Calculated properties

[DFT (PBEsol)] rubidium fluorosilicate (Rb₂SiF₆) (P-3m1) (remark: without LO-TO splitting): maximum zone-center phonon frequency (no LO-TO splitting) = 697 cm-1; vs experiment: Rb2SiF6 (Fm-3m): highest zone-centre phonon 732 cm⁻¹ (powder, infrared absorption in Nujol mull)
[r2SCAN meta-GGA] Au₂HfAl (Fm-3m): ρ = 14.02 g cm⁻³, energy above the lowest-energy combination of other phases = 49 meV per atom, cohesive energy per atom = 4.72 eV per atom, DOS(EF) = 0.26 per eV per atom
[r²SCAN+rVV10] rock salt thorium monoarsenide: magnetic moment per atom = 0.00 μ_B/atom
[HSE06+D3] ZrRhSb (F-43m): heat of formation = -1.32 eV per atom